We ran DFT-r2SCAN on Na2GdIO6 (P21/c) and found that its splitting between the top valence band and the next same-spin band is 0.01 eV.
When CaLaZnAl (F-43m) is calculated with DFT-r2SCAN, the optical dielectric constant (real part, 633 nm) is 1.0 and the ε″(633 nm) is 27.
We ran r2SCAN+rVV10 on Rb2SHBr (No. 11) and found that its me* at 17° from a is 0.39 m0, its electron effective mass along b is 0.40 m0 and its electron effective mass along a direction 17° from the reciprocal axis c* is 0.41 m0.
We ran DFT-r2SCAN on Fe2PrSi2 (No. 139) and found that its R(450 nm) is 41 %, its R(550 nm) is 42 %, its R(633 nm) is 45 % and its R(650 nm) is 45 %.
We ran DFT-r2SCAN on UEu2CaO6 (No. 14) and found that its shortest U–O bond length is 2.12 Å, its shortest Ca–O bond length is 2.31 Å and its shortest Eu–O bond length is 2.37 Å.
We ran DFT-r2SCAN on PdCoSc3 (No. 69) and found that its interband part of Im ε(ω) at a photon energy of 0.5 eV is 73, its interband part of Im ε(ω) at a photon energy of 0.75 eV is 44, its interband part of Im ε(ω) at a photon energy of 1 eV is 34, its interband part of Im ε(ω) at a photon energy of 1.25 eV is 25, its interband part of Im ε(ω) at a photon energy of 1.5 eV is 22 and its interband part of Im ε(ω) at a photon energy of 2 eV is 16.
When AgCN (No. 160) is calculated with r2SCAN+rVV10, the hole eff. mass (ab plane) is 1.8 m0 and the effective hole mass along the crystallographic c axis is 1.0 m0.
We ran DFT-HSE06 on CrBiO4 (No. 65) and found that its computed Eg (direct) is 1.37 eV and its computed band gap in the presence of spin-orbit coupling is 1.24 eV.
When SnCr4CuSe8 (No. 216) is calculated with DFT-r2SCAN, the copper 3d occupation number per atom is 9.8, the DOS-weighted average of E − EF over occupied Cu 3d states is -2.20 eV, the chromium 3d occupation number per atom is 4.7, the DOS-weighted average of E − EF over occupied Cr 3d states is -2.85 eV, the tin 5s occupation number per atom is 1.5 and the DOS-weighted average of E − EF over occupied Sn 5s states is -7.71 eV.
When In2Sn2Bi3 (Cmmm) is calculated with r2SCAN+rVV10, the D(EF) is 0.59 per eV per atom.
In the lab, HgPr (Pm-3m) shows a volume of 27.41 Å³/atom (diffraction). We ran DFT-r2SCAN on HgPr (No. 221) and found that its cell volume per atom is 28.4 Å³ per atom.
When the 121Sb Mössbauer resonance in FeSb2F8 (No. 2) is calculated with r2SCAN+rVV10, the Sb Mössbauer isomer shift with respect to InSb is -7.43 mm/s, the antimony nuclear quadrupole coupling e²Qq is 13.71 mm/s, the electric field gradient (EFG) Vzz at antimony nuclei is -31.3 ×10²¹ V/m² and the electric field gradient asymmetry η at the antimony nucleus is 0.11.